* kesterite Ag2ZnSiS4: r2SCAN+SOC calculated smallest direct gap 2.268 eV [experiment: Ag2ZnSiS4 (Pc): optical gap 3.28 eV (at an unstated temperature, by diffuse reflectance spectroscopy)]